DFT results

crystal  space group  case  method  volume [Å³ per atom]  measured
orthorhombic Cd1 Te3 Zn2  Cmc2₁  -  HSE06  31.0  -
tetragonal Ge2 La1 Ru2  I4/mmm  -  MACE-MPA-0 (machine-learned potential)  19.3  -
Cu3Au-type PdCu₃  -  at 3 gigapascals  r²SCAN  12.2  PdCu3 (Pm-3m) at ambient pressure: volume = 12.56 Å³/atom (diffraction)
monoclinic C1 Mo1 N1 Zr2  C2  -  r²SCAN  13.6  -
trigonal Br2 Cl1 Rb3  P3̄m1  -  GGA-PBEsol  38.3  -
face-centered cubic iridium  -  -1.5% uniaxial deformation along [111]  GGA-PBEsol  13.9  unstrained Ir (Fm-3m): volume = 14.15 Å³/atom (diffraction)
cubic O1 S3 Zn4  P4̄3m  -  GGA-PBEsol  17.1  -
rock-salt lead monoselenide  Fm3̄m  -  LDA  27.5  volume = 28.67 Å³/atom (298 K, diffraction)
cubic hafnium(IV) oxide  Pa3̄  -  r²SCAN  11.4  HfO2 (P21/c): volume = 11.53 Å³/atom (diffraction)
monoclinic Fe1 Ni10 Pt1  C2/m  -  HSE12  11.9  -
Ga2S3  R-3c  -  LDA  17.6  Ga2S3 (Cc): volume = 21.34 Å³/atom (294 K, diffraction)
hexagonal dimanganese nitride  P6₃/mmc  at 4 gigapascals  GGA-PBEsol  8.4  -
monoclinic C1 Ge1 Si3 Sn5  Cm  at 0.5 gigapascals  r2SCAN+SOC  24.7  -
LaInF6  Fm-3m  +2% biaxial strain in the (001) plane  r²SCAN  22.2  -
cubic Au1 Pd1 Sn1 Zr1  F4̄3m  -  HSE12s  18.7  -
hexagonal Cu2 Ga3 La1  P6/mmm  under biaxial strain of -1.6% in the (101̄0) plane  r²SCAN  17.0  -